Simulation summary

## LiCu2Ge (space group Fm-3m, No. 225)
GGA-PBEsol results
unit-cell edge length a: 5.810 Å
crystal density: 6.999 g/cc
mean distance to the closest neighbouring atom: 2.516 Å
experimental value: a = 5.892 Å (diffraction)

## beryllium (space group P63/mmc, No. 194), under uniaxial strain of -2.4% in the [0001] direction
GGA-PBEsol results
unit-cell edge length a: 2.256 Å
lattice parameter c: 3.479 Å
crystal density: 1.952 g/cc
mean distance to the closest neighbouring atom: 2.173 Å
minimum distance from Be to its nearest neighbors: 2.173 Å
longest center-to-vertex distance in the Be coordination polyhedron: 2.256 Å
experimental value: unstrained Be (P63/mmc): density 1850 kg/m³ (at STP); unstrained Be (hcp, P63/mmc): a = 2.286, c = 3.583 Å (291 K)

## zinc blende aluminum arsenide, at a pressure of 2 GPa
GGA-PBEsol results
unit-cell edge length a: 5.624 Å
crystal density: 3.804 g/cc
mean distance to the closest neighbouring atom: 2.435 Å
minimum distance from Al to its nearest neighbors: 2.435 Å
longest center-to-vertex distance in the Al coordination polyhedron: 2.435 Å
volumetric strain: -2.590 %
experimental value: AlAs (zincblende, F-43m) at ambient pressure: a = 5.661 Å (298 K), density 3.76 g/cm³

## hcp ruthenium (space group P63/mmc, No. 194), at a pressure of 9 GPa
GGA-PBEsol results
unit-cell edge length a: 2.667 Å
lattice parameter c: 4.219 Å
crystal density: 12.92 g/cc
mean distance to the closest neighbouring atom: 2.612 Å
minimum distance from Ru to its nearest neighbors: 2.612 Å
longest center-to-vertex distance in the Ru coordination polyhedron: 2.667 Å
experimental value: Ru (hcp, P63/mmc) at ambient pressure: a = 2.706, c = 4.282 Å, density 12.3 g/cm³ (293 K)

## ScGaN2 (space group R-3m, No. 166)
GGA-PBEsol results
unit-cell edge length a: 3.109 Å
lattice parameter c: 14.77 Å
crystal density: 5.750 g/cc
mean distance to the closest neighbouring atom: 2.163 Å
minimum distance from Sc to its nearest neighbors: 2.203 Å
longest center-to-vertex distance in the Sc coordination polyhedron: 2.203 Å

## aluminum (space group Fm-3m, No. 225), at a pressure of 10 GPa
GGA-PBEsol results
unit-cell edge length a: 3.887 Å
crystal density: 3.052 g/cc
mean distance to the closest neighbouring atom: 2.748 Å
minimum distance from Al to its nearest neighbors: 2.748 Å
longest center-to-vertex distance in the Al coordination polyhedron: 2.748 Å
volumetric strain: -9.233 %
experimental value: Al (Fm-3m) at ambient pressure: a = 4.05 Å, density 2.7 g/cm³ (cast)

## sodium nitrite (space group Imm2, No. 44), -0.5% (010) biaxial strain
r²SCAN results
remark: doubtful
unit-cell edge length a: 3.440 Å
minimum distance from Na to its nearest neighbors: 2.422 Å
experimental value: NaNO2 (Imm2): a = 3.518, b = 5.382, c = 5.535 Å (120 K, on the paper's own axes)

## MgZnO2 (space group R-3m, No. 166), +4.5% (0001) biaxial strain
GGA-PBEsol results
unit-cell edge length a: 3.141 Å
lattice parameter c: 14.21 Å
crystal density: 4.990 g/cc
mean distance to the closest neighbouring atom: 2.160 Å
minimum distance from O to its nearest neighbors: 2.154 Å
longest center-to-vertex distance in the O coordination polyhedron: 2.178 Å

## GeSSe (space group P3m1, No. 156), under uniaxial strain of -1% in the [0001] direction
r²SCAN+D3(BJ) results
unit-cell edge length a: 3.504 Å
lattice parameter c: 5.934 Å
crystal density: 4.832 g/cc
mean distance to the closest neighbouring atom: 2.466 Å
minimum distance from Se to its nearest neighbors: 2.517 Å
longest center-to-vertex distance in the Se coordination polyhedron: 2.517 Å
experimental value: unstrained GeSSe (β): density 3.6 g/cm³ (phase obtained by shock compression)

## hexagonal titanium diboride
GGA-PBEsol results
unit-cell edge length a: 3.018 Å
lattice parameter c: 3.184 Å
crystal density: 4.595 g/cc
mean distance to the closest neighbouring atom: 1.948 Å
minimum distance from Ti to its nearest neighbors: 2.360 Å
longest center-to-vertex distance in the Ti coordination polyhedron: 2.360 Å
experimental value: a = 3.032, c = 3.222 Å (hexagonal), density 4.5 g/cm³ (pore-free)

## LaIrSi3 (space group I4mm, No. 107), +2% (001) biaxial strain
GGA-PBEsol results
unit-cell edge length a: 4.340 Å
lattice parameter c: 9.662 Å
crystal density: 7.580 g/cc
mean distance to the closest neighbouring atom: 2.539 Å
minimum distance from Si to its nearest neighbors: 2.363 Å
longest center-to-vertex distance in the Si coordination polyhedron: 2.608 Å
experimental value: unstrained LaIrSi3 (I4mm): a = 4.282, c = 9.838 Å (diffraction)

## rock-salt TiC (space group Fm-3m), -1.5% uniaxial strain along [111]
GGA-PBEsol results
unit-cell edge length a: 4.283 Å
crystal density: 5.065 g/cc
mean distance to the closest neighbouring atom: 2.141 Å
minimum distance from C to its nearest neighbors: 2.141 Å
longest center-to-vertex distance in the C coordination polyhedron: 2.141 Å
average transverse strain: 0.375 %
experimental value: unstrained TiC (face-centred cubic, Fm-3m): a = 4.329 Å; unstrained TiC (fcc, Fm-3m): density 4.94 g/cm³

## B2NP (space group P-4m2, No. 115), under uniaxial strain of +4.5% in the [001] direction
r²SCAN results
unit-cell edge length a: 2.880 Å
lattice parameter c: 4.322 Å
crystal density: 3.085 g/cc
mean distance to the closest neighbouring atom: 1.753 Å
minimum distance from P to its nearest neighbors: 1.912 Å
longest center-to-vertex distance in the P coordination polyhedron: 1.912 Å

## Cs2NaInF6 (space group Fm-3m, No. 225)
GGA-PBEsol results
unit-cell edge length a: 8.871 Å
crystal density: 4.925 g/cc
mean distance to the closest neighbouring atom: 2.330 Å
experimental value: a = 8.905 Å (diffraction), density 4.87 g/cm³ (K2NaCrF6 type, X-ray density)

## face-centered cubic cadmium
r²SCAN results
unit-cell edge length a: 4.438 Å
crystal density: 8.543 g/cc
mean distance to the closest neighbouring atom: 3.138 Å
mean bond length at the Cd site for 12-fold coordination: 3.138 Å
experimental value: Cd (P63/mmc): density 8.7 g/cm³ (298 K)

## ZnTe (space group F-43m)
GGA-PBEsol results
unit-cell edge length a: 6.071 Å
crystal density: 5.727 g/cc
mean distance to the closest neighbouring atom: 2.629 Å
mean bond length at the Te site for 4-fold coordination: 2.629 Å
experimental value: a = 6.104 Å (sphalerite), density 5.72 g/cm³ (cubic, 298 K)

## MgZnSe2 (space group P3m1, No. 156), -0.5% (0001) biaxial strain
GGA-PBEsol results
unit-cell edge length a: 4.061 Å
lattice parameter c: 6.733 Å
crystal density: 4.277 g/cc
mean distance to the closest neighbouring atom: 2.468 Å
minimum distance from Mg to its nearest neighbors: 2.522 Å
longest center-to-vertex distance in the Mg coordination polyhedron: 2.580 Å

## ScAgSe2 (space group P-3m1, No. 164), +0.75% (0001) biaxial strain
GGA-PBEsol results
unit-cell edge length a: 3.886 Å
lattice parameter c: 6.418 Å
crystal density: 6.149 g/cc
mean distance to the closest neighbouring atom: 2.736 Å
minimum distance from Sc to its nearest neighbors: 2.714 Å
longest center-to-vertex distance in the Sc coordination polyhedron: 2.714 Å
experimental value: unstrained ScAgSe2 (orthorhombic, AgErSe2 type, P212121): density 5.33 g/cm³ (X-ray density)

## WSi2C3 (space group P3m1, No. 156)
r²SCAN results
unit-cell edge length a: 3.095 Å
lattice parameter c: 8.090 Å
crystal density: 6.830 g/cc
mean distance to the closest neighbouring atom: 1.910 Å

## hafnium trialuminide (space group Fmmm, No. 69)
GGA-PBEsol results
unit-cell edge length a: 5.534 Å
b-axis length: 5.535 Å
lattice parameter c: 8.846 Å
crystal density: 6.359 g/cc
mean distance to the closest neighbouring atom: 2.767 Å
mean bond length at the Hf site for 12-fold coordination: 2.891 Å
experimental value: HfAl3 (I4/mmm): density 6.31 g/cm³ (X-ray)

## wurtzite cadmium telluride (space group P63mc, No. 186)
GGA-PBEsol results
unit-cell edge length a: 4.569 Å
lattice parameter c: 7.494 Å
crystal density: 5.884 g/cc
mean distance to the closest neighbouring atom: 2.801 Å
experimental value: a = 4.57, c = 7.47 Å, density 5.9 g/cm³ (wurtzite, 300 K)

## tetragonal rutile tin dioxide, +1.5% (001) biaxial strain
GGA-PBEsol results
unit-cell edge length a: 4.845 Å
lattice parameter c: 3.184 Å
crystal density: 6.697 g/cc
mean distance to the closest neighbouring atom: 2.073 Å
minimum distance from Sn to its nearest neighbors: 2.073 Å
longest center-to-vertex distance in the Sn coordination polyhedron: 2.099 Å
experimental value: unstrained SnO2 (P42/mnm): density 7 g/cm³ (288 to 298 K); unstrained SnO2 (tetragonal, P42/mnm): a = 4.738, c = 3.187 Å

## Ga2AlAs2Sb (space group I-4m2, No. 119)
GGA-PBEsol results
unit-cell edge length a: 4.123 Å
lattice parameter c: 17.41 Å
crystal density: 4.916 g/cc
mean distance to the closest neighbouring atom: 2.501 Å

## orthorhombic iron disulfide
GGA-PBEsol results
unit-cell edge length a: 4.370 Å
b-axis length: 5.338 Å
lattice parameter c: 3.346 Å
crystal density: 5.103 g/cc
mean distance to the closest neighbouring atom: 2.195 Å
minimum distance from Fe to its nearest neighbors: 2.195 Å
experimental value: a = 4.445, b = 5.425, c = 3.386 Å (diffraction, on the paper's own axes), density 4.87 g/cm³ (orthorhombic)